formula  space group  system  theory  remark  result  experimental value
(201) monoclinic CuAl surface  C2/m  outer planes as cut: Cu2/Cu/AlCu/Al at depths of 0.0/0.1/0.7/0.8 Å, axes: 12.1 × 4.1 × 6.9 Å  RPBE//rev-vdW-DF2  not checked against measurements  vacuum work function 4.41 eV  -
cubic nickel monoaluminide  Pm-3m  (4 4 -1) surface, unreconstructed stepped surface with (110) terraces, edge termination ranked second in stability by PBEsol at midpoint chemical potentials, minimum coordination number 7 (on Ni), Al-deficient by 0.5 atoms per period vs. bulk and terraces  RPBE on rescaled PBEsol geometries  not checked against measurements  vacuum work function 4.54 eV  -
CoSi2  -  (113) surface, fluorite structure, unreconstructed, terrace ending in a whole Si-Co-Si layer, vicinal to (111), second lowest-energy edge termination in PBEsol at midway chemical potentials, whose least coordinated atom is Si with 5 neighbours, stoichiometric  DFT-PBEsol  not checked against measurements  vacuum work function 4.96 eV  -
molybdenum disilicide  -  (4 3 -3) surface, C11b structure, unreconstructed, vicinal to (110)  DFT-PBEsol  not checked against measurements  vacuum work function 4.20 eV  -
Ir(111) with Pd in a quarter of its top layer  -  -  r2SCAN+rVV10  the added element's arrangement is assumed  vacuum work function 5.50 eV  -
Rh2Si  Pnma  (100) surface, outer planes as cut: Rh/Rh/Si/Si at depths of 0.0/0.7/1.1/1.4 Å, axes: 5.5 × 3.9 × 7.4 Å  r2SCAN+rVV10//rev-vdW-DF2  not checked against measurements  vacuum work function 4.54 eV  -
cubic copper  Fm-3m  cleavage through a sheet of Sn on Cu sites in the (111) plane, Γ_Sn = 4.52 nm⁻² (1 per 4 primitive 2D cells), cell charge q = 0, cut between atomic planes spaced by 2.06 Å, post-cleavage state with Sn on the geometry-optimized surface  DFT-r2SCAN  -  vacuum work function (of the face with Sn) 4.49 eV  -
Mo3Si  Pm-3n  (110) surface, outer planes as cut: Si2/Mo2/Mo2/Mo2 at depths of 0.0/0.9/1.7/2.6 Å  r2SCAN+rVV10//rev-vdW-DF2  not checked against measurements  vacuum work function 4.68 eV  -
Ru(0001) with a top layer of composition Ru0.75Au0.25  -  -  r2SCAN+rVV10  the slab's magnetism may be an artefact; the added element's arrangement is assumed  vacuum work function 5.20 eV  -
TaSi2  P6422  (10-10) surface, outer planes as cut: Si2/Ta/Si2/Si at depths of 0.0/0.7/1.3/2.0 Å  rev-vdW-DF2  not checked against measurements  vacuum work function 4.82 eV  TaSi2 (P6222): work function 4.71 eV (298 K)
one layer of pseudomorphic Cu on Co(0001)  -  -  RPBE  the added element's arrangement is assumed  vacuum work function 4.74 eV  -
(201) orthorhombic iridium monosilicide surface  Pnma  outer planes as cut: IrSi/Ir/Si/Si at depths of 0.0/0.2/0.6/0.9 Å, axes: 5.6 × 3.3 × 6.3 Å  RPBE//rev-vdW-DF2  not checked against measurements  vacuum work function 4.54 eV  IrSi (Pnma): work function 5.08 eV (photoemission in UHV)